Formula, Space group, Theory, Remark, Result, observed
alpha2-Ti3Al, -, SevenNet-0 (machine-learned potential), -, V/N 16.6 A^3/atom, "volume 16.72 Å³/atom (300 K, diffraction)"
Mn2AlPt, P4/mmm, WC, not the ground state, magnetic moment per atom 1.66 μ_B/atom, -
Mg4Zr4Pd7Pt, Cm, r2SCAN, -, enthalpy of formation -0.72 eV/atom, -
K1 O3 Ru1, P2_1/c, HSE06, -, shortest O–X distance (X in the first shell) 1.713 Å; maximum first-shell O–neighbour separation r_max 2.033 Å, -